AlCuIn4Te8 (P-42m)
functional: r²SCAN
average volume per atom: 34 Å³/atom

As2MgSn2 (Cmc2_1), -1% uniaxial strain along [100]
functional: GGA-PBEsol
average volume per atom: 24 Å³/atom

N2Se2Sr5 (C2/m)
functional: r²SCAN
average volume per atom: 27 Å³/atom

platinum (R-3m), +2% biaxial strain in the (0001) plane
functional: TM
average volume per atom: 15 Å³/atom
experiment: unstrained Pt (Fm-3m): volume 15.09 Å³/atom (diffraction)

TaCo2 (Cmcm)
functional: r²SCAN
average volume per atom: 13 Å³/atom
experiment: TaCo2 (Fd-3m): volume 12.59 Å³/atom (diffraction)

2H-tungsten ditelluride, at 1 GPa
functional: r2SCAN+rVV10
average volume per atom: 25 Å³/atom

LiYbAg2Sb2 (P-3m1), -1.5% biaxial strain in the (0001) plane
functional: GGA-PBEsol
average volume per atom: 21 Å³/atom

B1-molybdenum mononitride
functional: GAM
average volume per atom: 10 Å³/atom
experiment: MoN (P63mc): volume 10.01 Å³/atom (diffraction)

TiAl2 (I41/amd), -2.4% biaxial strain in the (100) plane
functional: GGA-PBEsol
average volume per atom: 15 Å³/atom
experiment: unstrained TiAl2 (Cmmm): volume 16.09 Å³/atom (diffraction)

AgBiCu (I4/mmm), -2.4% uniaxial strain along [100]
functional: SCAN+rVV10
average volume per atom: 19 Å³/atom

CoIrRe6 (P4/mmm)
functional: MACE-MPA-0 (machine-learned potential)
average volume per atom: 14 Å³/atom

PtTe2O6F2 (P-3)
functional: r2SCAN+rVV10
average volume per atom: 14 Å³/atom